Calculated properties

## CoNiGeSi in Pmm2, -1% biaxial strain in the (100) plane
r²SCAN results
lattice parameter a: 3.017 angstrom
b: 3.327 angstrom
lattice constant c: 4.716 angstrom
ρ: 7.659 g/cc
avg. NN distance r<sub>NN</sub>: 2.327 angstrom
minimum first-shell distance around Co: 2.347 angstrom

## BaCaGa<sub>4</sub>O<sub>8</sub> in Imm2, (001)-plane biaxial strain: +2%, cell clamped out of plane
HSE06@PBE results
calculated electronic band gap: 4.81 eV

## ScInN<sub>2</sub> in P3m1, ε<sub>biax</sub> = +2.4% in the (0001) plane
GGA-PBE results
lowest zone-center optical phonon frequency (negative if imaginary): 129.2 cm⁻¹

## HfZrNb<sub>4</sub>N<sub>6</sub> in C2/m
PW91 results
average volume per atom: 11.3 A^3/atom

## GaN in P6<sub>3</sub>/mmc
GGA-PBEsol results
average volume per atom: 9.6 A^3/atom
expt.: GaN (P63mc): volume 11.52 Å³/atom (diffraction)

## Ag2In2SeTe3 in C2
PET-MAD-S 1.6+D3(BJ) (machine-learned potential) results
incompressibility: 44 GPa

## Sn<sub>2</sub>VSe<sub>6</sub>, two-dimensional (2D) nanosheet, ε<sub>biax</sub> = +0.75% in plane
GGA-PBE results
avg. NN distance r<sub>NN</sub>: 2.607 angstrom
vertical distance between the top and bottom atoms: 3.274 angstrom
minimum first-shell distance around Se: 2.504 angstrom
longest Se bond length in the first coordination shell: 2.792 angstrom

## hcp Ta
PET-OMat-S (machine-learned potential) results
average volume per atom: 18.8 A^3/atom
expt.: Ta (P-421m): volume 18.41 Å³/atom (diffraction)